Simulation summary

Q: What does r2SCAN give for YScN2 in P4/mmm (-4.5% uniaxial strain along [100]) (remark: without LO-TO splitting)?
A: The maximum zone-center phonon frequency (no LO-TO splitting) is 524 cm-1.

Task: estimate the LDA result for α-C2S in P-3m1 (remark: doubtful: it includes the strain energy of another functional's geometry).
Answer: energy difference ΔE with respect to the Pnma phase 133.2 meV per atom

Task: estimate the mBJ result for monoclinic zirconium oxide in P21/c.
Answer: calculated lowest direct bandgap 4.669 eV
When it is measured, the smallest direct gap is 5.3 eV (monoclinic, electron energy loss spectroscopy).

Task: estimate the r2SCAN result for Gd3LaO6 in Pm.
Answer: net spin moment 2.10 μB per atom

Q: What does MACE-MPA-0 (machine-learned potential) give for O6Sr2TiZr in P4/mmm?
A: The mean atomic volume is 13.5 Å3/atom.

Task: estimate the PBE result for InN6Sc5 in R32.
Answer: volumetric mass density 4.238 g/cm3, mean NN distance 2.156 angstrom, unit-cell parameter a 6.488 angstrom, c-axis lattice parameter 13.66 angstrom and average nearest-neighbor distance at the 4-coordinate Sc site 2.177 angstrom

Q: What does PBE give for wurtzite indium(III) arsenide in P63mc?
A: The mean atomic volume is 29.9 Å3/atom.
Measurements on InAs (F-43m) find a volume of 27.79 Å³/atom (diffraction).

Task: estimate the r²SCAN+D3(BJ)-ATM result for HfO8Si3 in C222.
Answer: calculated lowest direct bandgap 5.659 eV